Q: What does r²SCAN+U+rVV10 give for ThTaMoO6 (P21/c)?
A: The ΔEf is -3.2 eV per atom.

Q: What does r2SCAN give for triclinic BiSc3Ge6Te12 (#2)?
A: The ΔEf is -0.5 eV per atom.

Q: What does r2SCAN give for monoclinic Sr11CaGdBi11Cu12S36 (#6) (remark: the magnetic order is undecided)?
A: The maximum atomic magnetic moment μ_max is 6.95 μB, the magnetization is 0.05 T and the energy of the lowest non-ferromagnetic order relative to the ferromagnetic state is 0.0 meV per magnetic atom.

Q: What does r²SCAN+rVV10 give for orthorhombic AgS2 (#58)?
A: The modulus of rigidity (G) is 20 GPa and the Young's modulus E is 54 GPa.

Q: What does the study of doping limits (r²SCAN+rVV10, against HSE06's band edges) give for monoclinic Li4ZnGe2Te3S4 (#5)?
A: The n-type pinning energy below the CBM is 0.90 eV, the EF − EV at the p-type doping limit is 0.98 eV and the lower of the two doping limits, each measured into the gap from its band edge is 0.90 eV.

Task: estimate the r2SCAN result for orthorhombic zirconium diantimonide (#62) (elements: metals).
Answer: minimum anti-site pair energy 2.73 eV

Q: What does r2SCAN give for a (110)-oriented tetragonal Li6MgTe4 surface (#137)?
A: The E_surf is 0.4 J/m².

Task: estimate the r²SCAN+rVV10 result for a (10-11)-oriented rhombohedral InAlAs2 surface (#160).
Answer: E_surf 1.0 J/m²

Task: estimate the an estimate of Ce³⁺'s light (r²SCAN+U ΔSCF and a learned potential's force constants, scaled to measurement) result for triclinic Li3SrSiO3N (#2).
Answer: predicted energy of the 5d–4f luminescence of Ce³⁺ 2.23 eV

Task: estimate the r2SCAN result for monoclinic Ti2Pd5 (#15).
Answer: net magnetic moment μ 0.0 Bohr magnetons per atom

Q: What does MS2 give for LuIn3 (Pm-3m)?
A: The average volume per atom is 23 Å³ per atom.
Measurements on LuIn3 (Pm-3m) find a volume of 23.59 Å³/atom (diffraction).

Task: estimate the r2SCAN result for a (20-1)-oriented monoclinic Fe3Sn4 surface (#12).
Answer: E_surf 0.9 J/m²

Q: What does r2SCAN give for the (010) surface of Hf7WO16 (P1) (remark: may be polar)?
A: The E_surf is 1.4 J/m².

Task: estimate the r2SCAN result for tetragonal Ti4RuO10 (#136).
Answer: net magnetic moment μ 0.0 Bohr magnetons per atom

Task: estimate the r2SCAN result for orthorhombic Ta2W6CoAl (#65).
Answer: maximum atomic magnetic moment μ_max 1.00 μB, magnetization 0.00 T, magnitude of the spin polarization at the Fermi level 0.00 % and energy of the lowest non-ferromagnetic order relative to the ferromagnetic state -29 meV per magnetic atom

Task: estimate the HSE06 result for monoclinic BaPbSe2 (#15).
Answer: calculated min. direct gap 2.32 eV

Q: What does r²SCAN+rVV10 give for monoclinic NaInSnTeSe6 (#5)?
A: The net magnetic moment μ is 0.0 Bohr magnetons per atom.

Task: estimate the HSE06 result for Zr2O2SeS (P4/nmm).
Answer: calculated Eg 1.4 eV

Q: What does r2SCAN give for trigonal Hf9Si8N16 (#157) (ISPIN = 1)?
A: The average volume per atom is 12 Å³ per atom.

Q: What does r²SCAN+rVV10 give for scandium orthoaluminate perovskite (#62)?
A: The bulk modulus B is 233 GPa.
Experimentally, it has a bulk modulus of 218 GPa (orthorhombic perovskite, 298 K).

Q: What does r2SCAN give for a (110)-oriented cubic NbGe surface (#198)?
A: The work function Φ is 4.7 eV.

Q: What does r2SCAN give for tetragonal Hf2GeSiO8 (#119)?
A: The average volume per atom is 11 Å³ per atom.

Task: estimate the derived from HSE06, and from the study of doping limits (r²SCAN, against HSE06's band edges) result for Li2GeSe3 (Cmc21).
Answer: Fermi energy range ΔEF between the two doping limits 1.69 eV

Q: What does r2SCAN give for a (210)-oriented cubic CdZn7Se8 surface (#216) (remark: perhaps lowered by a distortion)?
A: The E_surf is 0.7 J/m².